DFT results

## orthorhombic LaHfNO2 (space group Pmma)
DFT-HSE06 results
calculated smallest direct gap: 2.215 eV
observed: LaHfNO2 (Pnma): band gap 3.35 eV

## tetragonal In3Ga2P4As (space group I-4m2), at 3 GPa
B1WC results
calculated smallest direct gap: 1.613 eV

## triclinic C12H12N2Te2 (space group P-1), at 1 GPa
r2SCAN-L results
calculated smallest direct gap: 1.358 eV

## monoclinic RuFeP4 (space group P2/m), +2% biaxial strain in the (001) plane, other dimensions held
B1WC results
calculated smallest direct gap: 1.660 eV

## trigonal CdMg5Te6 (space group P3m1)
MVS results
calculated smallest direct gap: 3.231 eV

## Ge (space group P43212), +0.5% biaxial strain in the (001) plane
DFT-HSE06 results
calculated smallest direct gap: 0.990 eV
hole mass (harmonic mean over directions): 0.314 m_e
observed: unstrained Ge (Fd-3m): hole mass 0.36 m_e (single overall value)

## Si3CS8 (space group C2)
DFT-HSE06 results
calculated smallest direct gap: 3.499 eV
hole mass (harmonic mean over directions): 1.297 m_e

## 2H-CuGaO2, +1% uniaxial strain along [0001]
r2SCAN0 results
calculated smallest direct gap: 4.822 eV
observed: CuGaO2 (Pna21): optical gap 1.47 eV (at an unstated temperature, by diffuse reflectance, on a powder)

## orthorhombic ordered Sn0.3Ge0.4Si0.3 (space group Imm2), +1.5% biaxial strain in the (001) plane
DFT-HSE06 results
calculated smallest direct gap: 0.516 eV
energy relative to the unstrained cell: 4.979 meV/atom
mean in-plane stress, positive in tension: 1.817 GPa

## trigonal AgHf2N3 (space group P-3m1)
DFT-HSE06 results
calculated smallest direct gap: 3.164 eV

## orthorhombic Cs2ZnSi (space group Cmcm), -2% biaxial strain in the (001) plane
HSEsol+SOC results
calculated smallest direct gap: 0.986 eV
hole mass (harmonic mean over directions): 0.584 m_e

## cubic Ne (space group Im-3m)
HSE06+D3 results
calculated smallest direct gap: 14.62 eV
observed: Ne (fcc, Fm-3m): band gap 21.69 eV